Calculated properties

Crystal  Symmetry  Case  Theory  Remark  Atomic volume [Å3/atom]  experiment
rutile-type RuO₂  -  -  r2SCAN+SOC  -  10.4  volume 10.46 Å³/atom (diffraction)
BaLaCuS₂Te  Cmcm, #63  -  HSE06 hybrid DFT  -  29.9  -
AlCl3  R-3  -  rVV10  -  22.4  AlCl3 (C2/m): volume 22.09 Å³/atom (diffraction)
PtAg₈  I4/mmm, #139  -  WC  -  16.6  -
Br₂ICl  C2/m, #12  (001) biaxial strain, ε = +3%  r2SCAN+D3(BJ)  doubtful: it relaxed to a cell whose proportions differ from the given one's by over 8%  33.6  -
YCu₃Ge  P4mm, #99  -  AM05  -  15.9  -
LiHTe  Ama2, #40  -  r2SCAN meta-GGA  -  23.5  -
Al₃InPAsSb₂  Cm, #8  -  MACE-MPA-0 (machine-learned potential)  -  26.9  -